DFT results

DFT-PBEsol run on Au2ZrLaGe2 (space group P-3m1) finished: volume = 20.6 Å³/atom
PBE0-1/3 run on GaIn3Cu4O8 (space group P-3m1) finished: calculated smallest direct gap = 4.399 eV
MACE-MPA-0 (machine-learned potential) run on InRu2Cr (space group R-3m) (remark: not the ground state) finished: volume = 15.3 Å³/atom
DFT-PBEsol run on Pt3Ag (space group P-6m2) finished: phonon-limited resistivity at 300 K = 10.6 μΩ cm
PET-OMAD-S (machine-learned potential) run on ordered SrMg0.5Zn0.5 (space group P4mm) finished: volume = 32.2 Å³/atom
MACE-MPA-0 (machine-learned potential) run on Ni2PtY3 (space group P4/mmm) finished: bulk modulus = 87 GPa
DFT (LDA) run on α-Ti3C2Si finished: volume = 11.5 Å³/atom; vs expt.: volume 11.89 Å³/atom (diffraction)
DFT-HSE06 run on Si5Ge (space group P3m1) finished: calculated smallest direct gap = 2.108 eV